Calculated properties

Formula; Space group; System; Theory; Remark; Result; measured
trigonal IPTi; P3m1; -; vdW-DF2; -; lowest q = 0 optical phonon frequency ν_opt (minus sign if imaginary) 82.89 1/cm; -
monoclinic HfO4Zr; P21/m; -; GGA-PBE; -; V/N 12 Å3/atom; -
cubic NiSi2; Fm-3m; -; r²SCAN; -; incompressibility 164 GPa; -
trigonal N6Nb4TaZr; P3m1; -0.75% biaxial strain in the (0001) plane; GGA-PBE; -; DOS within ~0.4 eV of E_F 0.239 states/eV per atom; -
orthorhombic O5TeZr; Amm2; -; GGA-PBEsol; -; "lattice constant a 3.868 angstrom; lattice constant b 3.908 angstrom; cell parameter along the c axis 13.40 angstrom; ρ 4.899 g/cm³; average distance from each atom to its closest neighbor 1.920 angstrom"; -
monoclinic PdPtSi2; P21/m; -1% uniaxial strain along [100]; GGA-PBEsol; -; "longest center-to-vertex distance in the Pt coordination polyhedron 2.917 angstrom; average transverse strain 0.321 %"; -
monoclinic AuCoSb4; C2/m; -; rev-vdW-DF2; -; DOS within ~0.2 eV of E_F 0.565 states/eV per atom; -
rhombohedral I2NaO8Rb; R-3m; -; SevenNet-l3i5+D3(BJ) (machine-learned potential); without LO-TO splitting; ω_max(Γ) 838 1/cm; -
monoclinic InN2Sc; Cm; -; GGA-PBEsol; -; CBM effective mass 0.19 m_0; -
orthorhombic AgMo; Cmmm; -; PET-OMat-S (machine-learned potential); without LO-TO splitting; ω_max(Γ) 198 1/cm; -
MoSe6W2; -; two-dimensional crystal; GGA-PBEsol; -; VBM depth below vacuum 5.2 eV; -
wurtzite AlAs; P63mc; +1.5% uniaxial strain along [1-100], other dimensions held; GFN1-xTB (tight binding); without LO-TO splitting; ω_max(Γ) 337 1/cm; unstrained AlAs (zinc blende, F-43m): highest zone-centre phonon 363 cm⁻¹ (Raman)
PtCoO2; R-3m; -3% uniaxial strain along [11-20]; PET-OMat-S (machine-learned potential); -; "energy relative to the unstrained structure 8.400 meV per atom; uniaxial stress σ (positive in tension) -8.633 GPa"; -
orthorhombic NbO4V; Cmmm; at 16 GPa; GGA-PBE; -; net spin moment 0.3 μB per atom; -
trigonal S8Sn3Zr; P-3m1; on the lattice of ZrSn3Se8; rVV10; -; "average distance from each atom to its closest neighbor 2.668 angstrom; S-site bond length averaged over the 3 nearest neighbours 2.668 angstrom"; -
SnGe2Si3N8; C2; -; revPBE+D3(BJ); -; CBM effective mass 0.31 m_0; -
orthorhombic AsNb2P; Imm2; +1% biaxial strain in the (001) plane; GGA-PBE; -; "longest center-to-vertex distance in the Nb coordination polyhedron 2.637 angstrom; lattice strain perpendicular to the (001) planes -0.930 %"; -
trigonal Ga2H2Pb; P-3m1; -; GGA-PBEsol; -; enthalpy of formation 0.2 eV/atom; -
zinc-blende GaP; F-43m; -; r²SCAN; -; ε(0) 11; static permittivity 10.75 (low temperature)
monoclinic RhRu; C2; -; r²SCAN; -; V/N 14 Å3/atom; -
rhombohedral CdSb2Sn; R3m; -0.75% uniaxial strain along [1-100]; GGA-PBEsol; -; "lattice constant a 4.602 angstrom; cell parameter along the c axis 22.30 angstrom; ρ 5.750 g/cm³; average distance from each atom to its closest neighbor 2.780 angstrom; minimum distance from Sb to its nearest neighbors 2.728 angstrom; longest center-to-vertex distance in the Sb coordination polyhedron 2.916 angstrom"; -
HfOSe; -; two-dimensional crystal; GGA-PBEsol; -; "average distance from each atom to its closest neighbor 2.293 angstrom; vertical distance between the top and bottom atoms 2.534 angstrom; lattice constant a 3.414 angstrom; O-site bond length averaged over the 3 nearest neighbours 2.126 angstrom"; -
orthorhombic Ge3O8Sn5; Imm2; +2.25% biaxial strain in the (001) plane; rVV10; doubtful; hole effective mass (harmonic mean over directions) 1.497 m_0; -
cubic CoFeNi2; F-43m; -; revPBE; -; "DOS within ~0.2 eV of E_F 1.125 states/eV per atom; average Fermi velocity 2.235 10⁵ m/s; spin polarization near the Fermi level -71.02 %; highest spin magnetic moment among all atomic sites 2.772 μB"; -